Computed values

Formula, Symmetry, Case, Functional, Remark, net spin moment [μB/atom], lab value
Ag4 Ge1 Ni4, "I4/mmm, no. 139", -, optB88-vdW, -, 0.07, -
Ba1 Ni2 O7 Ti2, "I4/mmm, no. 139", -, HISS, not the ground state, 0.33, -
Co2 Ir1 Ni1, "F222, no. 22", -, LDA+SOC, -, 0.87, -
B2 NiMn, -, -0.8% uniaxial strain parallel to [110], HSE06, -, 2.50, -
Fe1 Mn2 Mo1 O6, "R3, no. 146", -, r2SCAN-L, doubtful, 0.99, -
MnCo2Pb3, Cmmm, -, r2SCAN+rVV10, -, 1.20, -
O4 V1 Zn2, "C2/m, no. 12", -, PBEsol+U, -, 0.14, -
Cs2CoF6 (caesium hexafluorocobaltate(IV)), "Fm-3m, no. 225", -, PBEsol+SOC, -, 0.11, -
In1 Mn4 Nb1, "F-43m, no. 216", -, HSE12s, -, 2.34, -
Ca3 Mn2 O5, "Immm, no. 71", -, HSE06, -, 0.68, -
Mo1 Se3 Te3 Zr2, "Cm, no. 8", -, r2SCAN+rVV10, not the ground state, 0.25, -
Ti2PdAg, Fm-3m, -, PBEsol+SOC, -, 0.26, -
Al1 Fe2 Mn1, "Fm-3m, no. 225", keeping the MnFe2Ga lattice, PBEsol, -, 0.51, unstrained Al1 Fe2 Mn1 (Fm-3m): saturation moment per atom = 0.295 μB (spontaneous magnetisation)
Ca2 La1 O6 Ru1, "P-1, no. 2", keeping the Ba2LaRuO6 lattice, LDA, -, 0.30, -
Mn1 Te4 Ti1, "P-3m1, no. 164", strained +1.5% in shear between [11-20] and [0001], LDA, -, 0.46, -
full-Heusler Co2FeSi, -, "(001) biaxial strain, ε∥ = +2.25%, ε⊥ = 0", r2SCAN+SOC, -, 1.50, "unstrained Co2FeSi (L2_1 Heusler, Fm-3m): saturation moment per atom = 1.492 μB (5 K, SQUID magnetometry)"